Mg2RhAl3 (R-3m), external pressure of 10 GPa by PET-OMat-S (machine-learned potential) -> volume 15.5 Å³/atom
Cd2InTaO6 (R3) by DFT-PBEsol -> volume 12.5 Å³/atom
GdMn5P3 (Cmcm) by PBE+U -> volume 13.6 Å³/atom
MnCu3Zn4 (P4/mmm), -0.75% equibiaxial strain in (100) by DFT-PBEsol -> volume 12.3 Å³/atom
RuAl3 (P63/mmc), +2% equibiaxial strain in (11-20) by DFT-r2SCAN -> volume 15.6 Å³/atom
NaAgZn2F6 (P4/mmm) by DFT-r2SCAN -> volume 12.7 Å³/atom
ordered Si0.5Ge0.5 (Pnnm) by DFT-r2SCAN -> volume 21.3 Å³/atom
SrCd2P2 (P-3m1) by DFT-r2SCAN -> volume 24.0 Å³/atom
C8H7ClO2Ru (P-1), +1% equibiaxial strain in (001) by rVV10 (remark: doubtful: the cell isn't fully relaxed) -> volume 11.7 Å³/atom
TiCrNb2C4 (C2/m) by DFT-PBEsol -> volume 10.1 Å³/atom
BaAg2SiS3Se (Cmm2) by DFT-r2SCAN -> volume 23.9 Å³/atom
CaRuCuSi2 (C2) by DFT-PBEsol -> volume 16.2 Å³/atom
LaHfSbO6 (P312) by LAK -> volume 14.6 Å³/atom
CaTl2Se2O8 (R-3m) by r2SCAN+rVV10 -> volume 15.4 Å³/atom
gray As, +4.5% uniaxial deformation along [11-20] by DFT (LDA) -> volume 20.7 Å³/atom [measured: unstrained As (R-3m): volume 21.52 Å³/atom (299 K, diffraction)]
TlInB2O6 (R-3) by DFT-r2SCAN -> volume 11.0 Å³/atom
Sb2O3 (P63mc), external pressure of 12 GPa by DFT-r2SCAN -> volume 12.6 Å³/atom [measured: Sb2O3 (Fd-3m) at ambient pressure: volume 17.10 Å³/atom (diffraction)]
SnCl2F (I4/mmm) by DFT-PBEsol -> volume 29.2 Å³/atom
WNi8 (I4/mmm), -1.2% uniaxial deformation along [100] by MEAM (force field) -> volume 11.3 Å³/atom
RhSn (Pm-3m) by BEEF-vdW -> volume 17.7 Å³/atom [measured: RhSn (P213): volume 16.90 Å³/atom (diffraction)]
KZn4P3 (R-3m) by MACE-MPA-0 (machine-learned potential) -> volume 20.6 Å³/atom [measured: volume 20.19 Å³/atom (200 K, diffraction)]
Sr2Bi2S7 (Imma) by DFT-PBEsol -> volume 26.0 Å³/atom
LaScPtPdZn4 (Amm2) by r2SCAN+rVV10 -> volume 18.1 Å³/atom
RuAl2 (I4/mmm), -0.75% biaxial strain in the (100) plane by PET-OMat-S (machine-learned potential) -> volume 13.9 Å³/atom
C3H6N10O3 (P1), external pressure of 6 GPa by r2SCAN+D3(BJ) -> volume 7.8 Å³/atom [measured: C3H6N10O3 (P1) at ambient pressure: volume 9.53 Å³/atom (296 K, diffraction)]
ZrCoSi (Pnma) by DFT-HSE06 -> volume 14.5 Å³/atom
WRh3 (Pm-3m) by GAM -> volume 14.4 Å³/atom [measured: WRh3 (P63/mmc): volume 14.00 Å³/atom (diffraction)]
PtSnMoSe6 (P3m1) by rev-vdW-DF2 -> volume 22.7 Å³/atom
CdBiAsO5 (P-1), +1.5% biaxial strain in the (001) plane by MACE-MPA-0 (machine-learned potential) -> volume 15.8 Å³/atom
Zr2Pt6B (Fm-3m) by vdW-DF3-opt1 -> volume 15.5 Å³/atom
Ge2H4O2SSe (Pc), at 2 GPa by r2SCAN+D3(BJ) -> volume 13.1 Å³/atom
Mg2RuAl (P63/mmc) by TM -> volume 17.3 Å³/atom